Tl3BiSe3 in R3m by HSE06@PBE => calculated smallest direct gap 1.439 eV
ScGaO3 in Pm-3m by PBE0 => calculated smallest direct gap 4.312 eV
CuPt-ordered Ga2PAs by GW (G₀W₀@PBE) => calculated smallest direct gap 1.841 eV [expt.: GaP0.5As0.5 (alloy, F-43m): smallest direct gap 2.04 eV (polycrystal, 1e+17 carriers per cm³, 300 K, electroreflectance)]
w-BN, biaxially strained by +1.6% in the (10-10) plane by non-SCC DFTB (tight binding) => calculated smallest direct gap 8.300 eV [expt.: BN (hexagonal (h-BN), P63/mmc): smallest direct gap 6.4 eV (film, 300 K, photocurrent spectroscopy)]
Sr2ZrHfO6 in P4mm by HSE06@PBE => calculated smallest direct gap 5.689 eV
Mg3ZnO4 in P4/mmm by HSE06@PBE => calculated smallest direct gap 4.965 eV
Ga4PAs3 in Cm by DFT (LDA) => calculated smallest direct gap 0.600 eV [expt.: Ga4PAs3 (alloy, F-43m): band gap 1.72 eV (film, photoluminescence)]
WSeTe in P-6m2 by GW (G₀W₀@PBE) => calculated smallest direct gap 1.087 eV
MgZnO2 in P-4m2 by DFT-PBEsol => calculated smallest direct gap 1.996 eV [expt.: MgZnO2 (alloy, P63mc): band gap 4.5 eV (film)]
ZnS in P6_3/mmc by DFT (r2SCAN) => calculated smallest direct gap 2.376 eV [expt.: ZnS (β, F-43m): band gap 3.6 eV (0 K)]
Sr2GaTaO6 in Fm-3m, biaxially strained by +3% in the (110) plane by HSE06@PBE => calculated smallest direct gap 5.555 eV
InGa2AlO6 in R3 by HSE06@PBE => calculated smallest direct gap 4.554 eV
SiGe in I-4m2 by LAK => calculated smallest direct gap 1.063 eV
Zn4S3Se in P3m1, biaxially strained by +1.5% in the (11-20) plane by PBEsol+D3(BJ)+SOC => calculated smallest direct gap 1.274 eV
GaAl3N4 in P-43m, biaxially strained by -2% in the (001) plane by DFT (r2SCAN) => calculated smallest direct gap 3.900 eV [expt.: Al0.75Ga0.25N (alloy, wurtzite, P63mc): band gap 5.25 eV (film, 300 K, deep-UV photoluminescence)]
CsPb2Cl5 in I4/mcm, at p = 3 GPa by r2SCAN0 => calculated smallest direct gap 5.894 eV
NbReS4, sheet by DFT (LDA) => calculated smallest direct gap 1.517 eV
LaInV2O8 in I-4m2 by DFT-PBEsol => calculated smallest direct gap 2.369 eV
AgBiSeTe in R3m, biaxially strained by +2.4% in the (11-20) plane by HSE06@PBE => calculated smallest direct gap 1.461 eV
ScGaN2 in P3m1 by PBE0 => calculated smallest direct gap 4.114 eV
LiAg3Cl4 in C2/m, on the lattice of LiAg3Br4 by DFT-PBE => calculated smallest direct gap 1.488 eV
rock-salt SrS in Fm-3m by GW (G₀W₀@PBE) => calculated smallest direct gap 4.516 eV [expt.: smallest direct gap 4.83 eV (NaCl type, single crystal, 2 K, direct gap at X point)]
Ba2TiSnO6 in P4/mmm by DFT-PBE => calculated smallest direct gap 2.033 eV
HfTiO4 in Pmn2_1 by DFT (r2SCAN) => calculated smallest direct gap 2.525 eV